First-principles data

crystal & symmetry & case & theory & remark & ω_max(Γ) [cm^-1] & lab value \\
\hline
O2 S1 & No. 26 & - & PET-MAD-S 1.6+D3(BJ) (machine-learned potential) & without LO-TO splitting & 1228 & O2 S1 (Aea2): highest zone-centre phonon = 1322 cm⁻¹ (infrared absorption) \\
Co1 Pd1 Zr4 & No. 123 & - & DFT-PBEsol & without LO-TO splitting & 223 & - \\
ScPdNi4 & F-43m & -3% uniaxial strain along [110] & SevenNet-0 (machine-learned potential) & without LO-TO splitting & 343 & - \\
MgNb2O6 & C2/m & - & DFT-PBEsol & without LO-TO splitting & 854 & MgNb2O6 (Pbcn): highest zone-centre phonon = 906.8 cm⁻¹ (powder, doped, Raman) \\